Simulation summary

crystal	space group	case	observed	theory	remark	computed bandgap [eV]
Ga5Al7	C2/m	(100) surface, 6.6 Å film	-	HSE06	-	0.00
Ca2PbI6	P-31m	-	-	HSE06+D3	-	4.11
CuAsO2	P-1	sheet, 3 layers	-	sX-LDA	-	2.72
rock-salt CaTe	Fm-3m	-	optical gap 4.1 eV	DD-r2SCANH	-	2.73
CdHg2SSeTe	Imm2	-	-	LDA	-	0.00
MgZrIrAl	F-43m	-	-	HSE06	-	1.44
Sc2ZrGa2	-	slab model of the (101) surface, around 12 Å in thickness, indices relative to the ordered structure's axes, outermost Ga exchanged for In	-	HISS	-	0.00
MnPd4	I4/m	(001) facet, film thickness 7.8 Å	-	HSE06	not the ground state	0.00
FeCo6Ni2	-	slab model of the (001) surface, around 10 Å in thickness, indices relative to the ordered structure's axes, outermost Co exchanged for Mn	-	LDA	-	0.00
Sn2SSe	Pmc21	sheet, 3 layers	-	rev-vdW-DF2	-	0.72
MgCd2Hg2S5	Imm2	(100) facet, film thickness 6.2 Å	-	HSE06	-	2.00
Ta3Nb4	I4/mmm	(110) facet, film thickness 11.6 Å	-	HSE06	-	0.00
La2Si2O7	C2/m	-	-	PBEsol	-	4.57
Ti4GeC2Bi	P-6m2	(11-20) facet, film thickness 4.7 Å	-	r2SCAN	-	0.00
LaPtPdIn	P-6m2	-	-	PBEsol	-	0.00
HfTiS3Se	P1	-	-	rev-vdW-DF2	doubtful: the gap is so narrow that the bands may be crossed or inverted	0.08